Computed values

SrPo (Fm-3m)
functional: r2SCAN+rVV10
√⟨u²⟩ per Cartesian component for Sr at 0 K: 0.047 Å
√⟨u²⟩ per Cartesian component for Po at 0 K: 0.038 Å

In2ZnTeS3 (P2/m), at 300 K
functional: r2SCAN+rVV10
κ_lat (a axis): 5.2 W/(m K)
b-axis lattice thermal conductivity: 6.2 W/(m K)
LTC along the c-axis: 1.6 W/(m K)

SrPtIn (Pnma)
functional: r²SCAN
average self-force constant of Sr: 70 N/m
average self-force constant of Pt: 72 N/m
average self-force constant of In: 87 N/m

Ir4La9RbO24 (I4/m)
functional: r²SCAN
average self-force constant of Rb: 42 N/m
average self-force constant of La: 155 N/m
average self-force constant of Ir: 660 N/m
average self-force constant of O: 166 N/m

SnIn5Sb3Te (P1)
functional: r2SCAN + SOC
remark: The undoped crystal's own electrons and holes change the coefficient by 10 μV/K or more up to 10¹⁹ per cm³ at 300 K, up to 10¹⁹ at 600 K and up to 10²⁰ at 900 K, and the second set's often at heavier doping and lower temperature too. Those values, of which some even have their sign reversed, hang on the gap, and on giving electrons and holes the same relaxation time. r2SCAN usually makes a gap too narrow. HSE06 gives these bands a gap of 0.12 eV
σ3/τ (undoped, 300 K): 0.40 ×10¹⁸ per Ω m s
σ3/τ (undoped, 600 K): 1.1 ×10¹⁸ per Ω m s
σ3/τ (undoped, 900 K): 1.9 ×10¹⁸ per Ω m s

MgHgSe2 (P-4m2)
functional: r2SCAN+rVV10
root mean square atomic displacement (Mg, ∥ c, 298 K): 0.149 Å
Mg RMS displacement ⊥ c at 298 K: 0.144 Å
root mean square atomic displacement (Hg, ∥ c, 298 K): 0.209 Å
Hg RMS displacement ⊥ c at 298 K: 0.188 Å
root mean square atomic displacement (Se, ∥ c, 298 K): 0.143 Å
Se RMS displacement ⊥ c at 298 K: 0.144 Å

LaGeBO5 (P31)
functional: r²SCAN
√⟨u²⟩ per Cartesian component for La at 298 K: 0.072 Å
√⟨u²⟩ per Cartesian component for Ge at 298 K: 0.064 Å
√⟨u²⟩ per Cartesian component for B at 298 K: 0.070 Å
√⟨u²⟩ per Cartesian component for O at 298 K: 0.092 Å

CoLi6O4 (P42/nmc)
functional: HSE
electronic part of the relative permittivity (εel): 3.02
RI: 1.74
birefringence δ: 0.040
sub-bandgap reflectance: 0.073
electronic polarizability: 9.38 Å³ per formula unit

zinc-blende InSb (F-43m)
functional: r2SCAN+rVV10
mean atomic volume: 34.7 Å^3/atom
experiment: volume = 33.85 Å³/atom (diffraction)

NaAlH4 (I41/a), electrons
functional: r2SCAN + SOC
maximum S²σ/τ at 300 K for abs(S) ≥ 100 μV/K: 11 ×10¹⁰ W/(m K² s)

NiPbF6 (R-3)
functional: r2SCAN+U
average self-force constant of Pb: 450 N/m
average self-force constant of Ni: 228 N/m
average self-force constant of F: 119 N/m

Ba3Y2Cu2PtO10 (C2/m), at 300 K
functional: r²SCAN
phonon thermal conductivity: 3.7 W/(m K)
lattice contribution to thermal conductivity in the isotopically pure limit: 3.7 W/(m K)
phonon thermal conductivity for a grain size of 100 nm: 2.7 W/(m K)
lattice thermal diffusivity: 1.5 mm²/s
CV: 2.39 MJ/(m³ K)
heat-capacity-weighted phonon–phonon linewidth in per cent of frequency: 2.1